[PBE] Cd1 Hg2 Mg1 Te4 in No. 7, 2/2 superlattice: V/N = 36.3 Å³ per atom
[PET-OMAD-S (machine-learned potential)] Ga1 In1 Se2 in No. 31: V/N = 24.0 Å³ per atom
[PET-MAD-S 1.6 (machine-learned potential)] As1 Bi1 Cd4 Cl2 in No. 156, 2/2 superlattice: V/N = 31.8 Å³ per atom
[LDA] FeCoPdPtB4 in P1, 2 + 2 superlattice: V/N = 8.9 Å³ per atom
[PBEsol] ZrTiSi2 in P21/m, 2 + 2 superlattice: V/N = 16.0 Å³ per atom
[PET-OMat-S (machine-learned potential)] Ge3 Ni2 Pd2 Si1 in No. 6, 1/1 superlattice: V/N = 14.8 Å³ per atom
[MEAM (force field)] NiFe2Co in P-6m2: V/N = 11.4 Å³ per atom
[PET-OMat-S (machine-learned potential)] O3 Pb1 Ti1 in No. 38: V/N = 13.0 Å³ per atom; vs measured: O3 Pb1 Ti1 (P4mm): volume 12.67 Å³/atom (158 K, diffraction)
[PBE] In3NPAs in P3m1: V/N = 23.7 Å³ per atom
[rev-vdW-DF2] C1 Si1 in No. 187: V/N = 13.8 Å³ per atom; vs measured: C1 Si1 (51-layer polytype, R3m): volume 10.34 Å³/atom (diffraction)
[LDA] Ge2 Ni1 Pt1 in No. 31: V/N = 14.4 Å³ per atom
[PBEsol] Co4 Pd1 in No. 12: V/N = 11.4 Å³ per atom